1. zinc-blende InAs: PBE+D3(BJ) atomic volume 28.7 Å^3/atom [measured: volume = 27.79 Å³/atom (diffraction)]
2. Hf₂NbTaTiC₅ [#44]: r2SCAN atomic volume 11.5 Å^3/atom
3. wurtzite AlAs [#186]: GFN1-xTB (tight binding) atomic volume 21.7 Å^3/atom [measured: AlAs (F-43m): volume = 22.67 Å³/atom (diffraction)]
4. Fe-Ni compound Fe₄Ni [#139]: EAM (force field) atomic volume 11.4 Å^3/atom
5. palladium platinum cobalt oxide (PdPt₂Co₃O₆) [#12]: LDA atomic volume 9.8 Å^3/atom
6. Al-Ti compound Al₂Ti [#225]: PBE atomic volume 20.0 Å^3/atom [measured: Al2Ti (Cmmm): volume = 16.09 Å³/atom (diffraction)]
7. ordered Hf₀.₅Ti₀.₅O₂ [#12]: MACE-MPA-0 (machine-learned potential) atomic volume 13.0 Å^3/atom
8. luzonite-type InGa3P4 [P-43m]: LDA atomic volume 20.9 Å^3/atom
9. ordered Ge₀.₂₅Sn₀.₂₅Si₀.₅O₂ [#143]: PBE atomic volume 18.7 Å^3/atom
10. Au-Cu-Sn compound Au₅CuSn₆ [#148]: PBEsol atomic volume 21.9 Å^3/atom
11. orthorhombic perovskite BaCeO₃ [#62]: PBEsol atomic volume 16.7 Å^3/atom [measured: volume = 16.92 Å³/atom (diffraction)]
12. Gd4O4SeS [P2/m]: SevenNet-l3i5 (machine-learned potential) atomic volume 17.8 Å^3/atom
13. zinc-blende Si₀.₅Ge₀.₅ [#216]: PBE atomic volume 22.1 Å^3/atom
14. iron cobalt sulfide (FeCo₈S₈) [#225]: PBEsol atomic volume 13.1 Å^3/atom
15. In₂AlP₂Sb [#164]: PBEsol atomic volume 21.1 Å^3/atom
16. hafnium vanadium nitride (HfVN₂) [#187]: PBE atomic volume 10.2 Å^3/atom